Calculated properties

With PBEsol, we obtain for AlIn2GaAs2Bi2 (Pmm2) (same cell size and shape as AlIn2GaAs2Sb2) (remark: doubtful) a DOS within ~0.2 eV of EF of 0.030 states/eV per atom.
Calculations on Fe3Ni3AlSb (Amm2) ((001) in-plane biaxial strain of +0.75%) with AM05 yield a DOS within ~0.2 eV of EF of 0.838 states/eV per atom, a DOS spin polarization near EF of -34.11 % and a maximum atom-resolved spin moment of 2.008 Bohr magnetons.
Calculations on InAlSe3 (Cm) with vdW-DF-cx yield an electron effective mass m* of 0.36 m0.
Calculations on CdMgZn2Se4 (P-42m) ((110) in-plane biaxial strain of +1.6%) with PBE yield a lowest zone-center optical phonon frequency (negative if imaginary) of 57.17 cm-1.
Calculations on Sn2Re2SeTe7 (P3m1) with r2SCAN+rVV10 yield a theoretical bandgap of 0.00 eV.
With r²SCAN, we obtain for tetragonal bismuth oxide bromide ((001) in-plane biaxial strain of +1.6%) a hole eff. mass (directional harmonic avg.) of 1.093 m0.
Calculations on shandite Co3Sn2S2 with optB88-vdW yield a maximum atom-resolved spin moment of 0.334 Bohr magnetons. In experiments on it, the ordered moment is 0.3 μB (rhombohedral shandite, for Co, earlier transport measurements as cited).
Calculations on Ag3Cu9Sn4 (Pm) with PBE yield a length of lattice vector a of 5.770 Å, a unit cell dimension b of 4.450 Å, a lattice parameter c of 9.903 Å, a crystal density of 8.950 g/cm^3, an average nearest-neighbour interatomic distance of 2.685 Å and an angle between the a and c axes of the conventional cell of 91.07 degrees.
Calculations on calcium chloride (Fm-3m) ((001) in-plane biaxial strain of +2%) with PBE+D4 yield an energy relative to the unstrained structure of 6.238 meV atom⁻¹ and a mean in-plane normal stress in the tension-positive convention of 1.926 GPa.
With PBE, we obtain for ordered Sn0.5Ge0.5 (I-4m2) a length of lattice vector a of 5.523 Å, a lattice parameter c of 3.125 Å, a crystal density of 6.667 g/cm^3, an average nearest-neighbour interatomic distance of 2.870 Å and a minimum distance from Sn to any other atom of 2.870 Å.
With PET-OMat-S (machine-learned potential), we obtain for HfZr7N8 (I4/mmm) (+1% uniaxial strain along [100]) an energy relative to the unstrained structure of 1.604 meV atom⁻¹ and a stress along the uniaxial loading direction (positive for tension) of 4.149 GPa.
With PBE+D3(BJ), we obtain for Sn2ZnO3 (P4/nmm) (remark: without LO-TO splitting) a highest-frequency Γ mode without LO–TO splitting of 577 cm-1.
Calculations on ordered Sn0.3Si0.7 (I-4m2) (-1.5% uniaxial deformation along [001]) with PET-OMAD-S (machine-learned potential) yield a volume per atom of 23.7 A^3/atom.
With MACE-MPA-0 (machine-learned potential), we obtain for TiNbCSn (P3m1) (under 0.5 GPa pressure) a volume per atom of 18.0 A^3/atom.
With optB88-vdW, we obtain for Cs2MnFeS4 (Imm2) ((001) in-plane biaxial strain of -1%) (remark: not the ground state) a maximum atom-resolved spin moment of 2.214 Bohr magnetons.
Calculations on CaV2O6 (C2/m) (+1% uniaxial strain along [001]) with SevenNet-l3i5 (machine-learned potential) yield a volume per atom of 15.6 A^3/atom.
Calculations on CoAu2Ag (Pmm2) (+1.5% biaxial strain parallel to (001), zero out-of-plane strain) with LDA yield a net magnetization of 0.44 μB per atom.
Calculations on Mn3SSe2 (C2/m) with MACE-MPA-0 (machine-learned potential) yield a formation enthalpy of -0.41 eV atom⁻¹.
Calculations on a nanosheet of PtSSe with HSE06 yield a theoretical Eg (direct) of 2.402 eV.
Calculations on BaAl2TiO6 (P4/mmm) with rigid-ion Morse (force field) (remark: without LO-TO splitting) yield a highest-frequency Γ mode without LO–TO splitting of 856 cm-1.
With PBEsol, we obtain for NaLaTiNbO6 (F-43m) a volume per atom of 12.1 A^3/atom.
With rSCAN, we obtain for In2AlBi3 (P3m1) a DOS within ~0.2 eV of EF of 0.038 states/eV per atom.
With PBE+D3(BJ), we obtain for beta-triniobium octabromide ((0001) in-plane biaxial strain of +2%) a volume per atom of 25.9 A^3/atom. As measured, unstrained Nb3Br8 (R-3m) has a volume of 25.64 Å³/atom (diffraction).
Calculations on MgZn2O3 (P3m1) with rigid-ion Morse (force field) yield a lowest zone-center optical phonon frequency (negative if imaginary) of 81.38 cm-1.
With PBEsol, we obtain for NiCu2 (Fm-3m) a formation enthalpy of 0.50 eV atom⁻¹.
With PBEsol, we obtain for orthorhombic iron tetraboride ((100) in-plane biaxial strain of -1.6%) a theoretical bandgap of 0.00 eV. When unstrained FeB4 (Pnnm) is measured, the band gap is 0 eV (a metal, no gap).
With rev-vdW-DF2, we obtain for ordered Si1.5Ge0.5C (P3m1) (under 6 GPa pressure) (remark: doubtful: the average over energy may be far from the value at the Fermi level itself, and can even change the other way) a DOS within ~0.4 eV of EF of 0.213 states/eV per atom.
With PBEsol, we obtain for strontium lanthanum gallate (I4mm) ((110) in-plane biaxial strain of -1.5%) a length of lattice vector a of 3.837 Å, a lattice parameter c of 12.29 Å, a crystal density of 6.612 g/cm^3, an average nearest-neighbour interatomic distance of 2.083 Å, a shortest La nearest-neighbour distance of 2.322 Å and a longest La bond length in the first coordination shell of 2.767 Å. In the lab, unstrained SrLaGaO4 (K2NiF4 type, I4/mmm) shows a density of 6.388 g/cm³.
With rSCAN, we obtain for rock-salt HfN (Fm-3m) a volume per atom of 11.4 A^3/atom. As measured, it has a volume of 11.53 Å³/atom (diffraction).
With SevenNet-0 (machine-learned potential), we obtain for Sb2Al3As5 (R3m) (remark: without LO-TO splitting) a highest-frequency Γ mode without LO–TO splitting of 302 cm-1.
Calculations on TaWC2 (R-3m) (-1.5% biaxial strain in the (10-10) plane) with PET-MAD-S 1.6 (machine-learned potential) yield an energy relative to the unstrained structure of 6.440 meV atom⁻¹ and a mean in-plane normal stress in the tension-positive convention of -6.770 GPa.
Calculations on cadmium metastannate (C2/m) ((001) in-plane biaxial strain of -2%) with r²SCAN yield a volume per atom of 13.0 A^3/atom.